Sn2CGe (space group R3m, rhombohedral), (11-20) surface plane, film thickness 7.8 Å; PBE (remark: doubtful: it includes the strain energy of another functional's geometry); surface energy: 0.48 J/m²
PbSb2Te4 (space group R-3m, rhombohedral), atomically thin sheet, layer number N = 1; LDA; ionization potential: 5.31 eV
SnZnO3 (space group R32, rhombohedral), Sb(Sn), 1 of 8 replaced; PBE (remark: doubtful); substitution energy: 1.09 eV
NiSi2 (space group I4/mcm, tetragonal); PBEsol; calculated band gap: 0.00 eV
In2ScYN4 (space group Cm, monoclinic), Pb(In) (site 1 of 2), dopant: Pb, 12.5%; r2SCAN; calculated widest gap near the Fermi level: 0.842 eV; calculated gap between filled and empty levels: 0.000 eV
Al2SeS, atomically thin sheet; HSE06; electron affinity: 3.72 eV
SbGaSe2Te (space group C2/m, monoclinic); PBE+D3(BJ); lattice constant a: 18.87 Å; lattice constant b: 3.919 Å; lattice constant c: 6.907 Å; density: 6.241 g/cm³; mean distance to the nearest neighbour: 2.708 Å; β of the conventional cell: 96.36 °
SnFe2Si (space group P-6m2, hexagonal); PBEsol; density: 7.223 g/cm³; mean distance to the nearest neighbour: 2.444 Å; lattice constant a: 5.016 Å; lattice constant c: 8.182 Å; mean distance from Si to its 6 nearest neighbours: 2.480 Å
Ti3HfCa2Ba2O12 (space group P-4, tetragonal); MACE-MPA-0 (machine-learned potential); energy of formation: -3.28 eV per atom
Al2LiNaSe4 (space group C222_1, orthorhombic), neutral F(i), 32 atoms/cell; LDA (remark: doubtful: the moment doesn't fit the electron count, so bands are partly filled on this k-mesh); net spin moment of the cell: 0.826 μB; largest spin moment on one atom: 0.130 μB
WMoSe4 (space group C2/m); PET-OMat-S+D3(BJ) (machine-learned potential); energy of formation: -0.62 eV per atom
Mn2SrBaO6 (space group P6_3/mmc, hexagonal); PBEsol (remark: not the ground state); calculated widest gap near the Fermi level: 0.243 eV; calculated gap between filled and empty levels: 0.243 eV
NiPtGeSi (space group Pmn2_1, orthorhombic); PBE (remark: doubtful: it includes the strain energy of another functional's geometry); energy of formation: -0.44 eV per atom
Al2AsSb (space group P3m1, trigonal), (11-20) surface plane, film thickness 4.2 Å; HSE06@PBE; electron affinity: 3.49 eV
quartz (SiO2) (space group P3_121, trigonal), (0001) surface plane, film thickness 5.5 Å; HSE06@PBE; electron affinity: 4.36 eV [experiment: SiO2 (amorphous): electron affinity = 0.9 eV (300 K, approximate)]
SnF2 (space group P41212), (001) surface, 10.6 Å film; r2SCAN; ionization potential: 5.85 eV
HfZrN2 (space group P4/mmm); PBEsol; energy of formation: -1.96 eV per atom
tetragonal VLaO4, (110) surface plane, film thickness 10.5 Å; LDA (remark: doubtful: it includes the strain energy of another functional's geometry); surface energy: 0.85 J/m²
B2NP (space group R3m, rhombohedral), (11-20) surface plane, film thickness 7.2 Å; PBE; ionization potential: 5.03 eV
vacancy-ordered double perovskite Rb2TeCl6, (111) surface plane, film thickness 12.2 Å; HSE06@PBE; calculated band gap: 3.52 eV [experiment: bulk Rb2TeCl6 (Fm-3m): optical gap = 2.38 eV (300 K, diffuse reflectance)]
rock-salt AlN; RPBE; volume: 8.6 Å³ per atom [experiment: AlN (P63mc): volume = 10.43 Å³/atom (diffraction)]
HfSSe (space group P3m1), sheet, 1 layer; HSE06@PBE; electron affinity: 4.66 eV
In2Hg5Te8 (space group I-4m2, tetragonal), Ga(Hg) (site 1 of 2), 1 of 10 replaced; PBE (remark: doubtful: it includes the strain energy of another functional's geometry); substitution energy: -0.03 eV
HgZn3S4 (space group P3m1), Au substituting for Zn (site 5 of 6), 16.7% Au; r2SCAN; lattice constant a: 3.898 Å; change in volume per atom: 1.528 %